When monoclinic silicon carbide [C2] is calculated with DFT-r2SCAN, the volume is 10.7 Å³/atom. When SiC (27-layer polytype, R3m) is measured, the volume is 10.34 Å³/atom (diffraction).
We ran GFN1-xTB (tight binding) on W2Nb2S3Se5 [Pm] and found that its volume is 17.5 Å³/atom.
We ran PBE+U on tetragonal CsKMn2F8 [P4/n] and found that its volume is 16.4 Å³/atom.
When rhombohedral CdV2GeO6 [R3] is calculated with DFT-PBE, the volume is 12.2 Å³/atom.
We ran rigid-ion Morse (force field) on diopside (calcium magnesium metasilicate) (biaxial ε∥ = +2%, (001) plane) and found that its volume is 11.6 Å³/atom. As measured, unstrained CaMgSi2O6 (C2/c) has a volume of 10.96 Å³/atom (297 K, diffraction).
We ran MACE-MPA-0 (machine-learned potential) on trigonal Sc2InN3 [P-3m1] and found that its volume is 12.0 Å³/atom.
When hexagonal Li6CSe [P-6m2] is calculated with DFT-r2SCAN, the volume is 13.1 Å³/atom.
We ran GFN1-xTB (tight binding) on orthorhombic In6P5As [C222] (biaxial ε∥ = -2.4%, (001) plane) and found that its volume is 26.3 Å³/atom.